Computed values

Cs3TaS4 (space group P213)
functional: HSE06
magnetization M: 0.00 μ_B/atom

CdAl2GeN4 (space group Pmn2_1)
functional: r²SCAN
magnetization M: 0.00 μ_B/atom

plumboselite (Pb3O2(SeO3))
functional: evGW0
calculated electronic band gap: 3.95 eV

LiTlO2 (space group I4_1/amd)
functional: r2SCAN+rVV10
magnetization M: 0.00 μ_B/atom

FeCo2B (space group Pnma)
functional: PBE
maximum local moment m_max: 2.30 Bohr magnetons
Js: 1.43 T
absolute spin polarisation at the Fermi level: 67 %
min(E_non-FM) − EFM: 90.4 meV per magnetic atom

RbCoF5 (space group P4/m)
functional: r2SCAN+U
magnetization M: 0.00 μ_B/atom

RbFeCl4 (space group P2_1)
functional: r2SCAN+U+rVV10
volume: 28.8 A^3/atom
experiment: RbFeCl4 (Pnma): volume 31.08 Å³/atom (293 K, diffraction)

Na2Co3Ni9Ge4As3 (space group P-6)
functional: PBEsol
calculated electronic band gap: 0.00 eV

Cs2InCl5 (space group Cmcm)
functional: r2SCAN+rVV10
magnetization M: 0.00 μ_B/atom

KAgNpS3 (space group Cmcm)
functional: r²SCAN
maximum local moment m_max: 3.00 Bohr magnetons
Js: 0.23 T
min(E_non-FM) − EFM: 0.0 meV per magnetic atom

RbVF3 (space group P6_3/mmc)
functional: r2SCAN+rVV10
ΔHf: -3.10 eV per atom

o-LiMnO2
functional: PBE
maximum local moment m_max: 3.01 Bohr magnetons
Js: 0.00 T
min(E_non-FM) − EFM: -187 meV per magnetic atom
experiment: ordered moment 3.69 μB (for Mn, 11 K, neutron powder diffraction)

CsIn3O5 (space group Pnma)
functional: r²SCAN
magnetization M: 0.00 μ_B/atom

Ta4PtB4 (space group Pmmn)
functional: PBE
calculated electronic band gap: 0.00 eV

wurtzite LiBr (space group P6_3mc)
functional: PBE
shear modulus μ: 7 GPa
elastic modulus: 19 GPa
experiment: LiBr (NaCl structure, Fm-3m): shear modulus 15.02 GPa (polycrystal, 298 K, Voigt-Reuss-Hill average of single-crystal constants, from single-crystal elastic constants), Young's modulus 37.67 GPa (polycrystal, 298 K, Voigt-Reuss-Hill average of single-crystal constants, from single-crystal elastic constants)

MnO (space group P6_3/mmc)
functional: r2SCAN+U
density: 5.36 g/cc
energy relative to competing phases: 23 meV/atom
experiment: MnO (manganosite, Fm-3m): density 5.46 g/cm³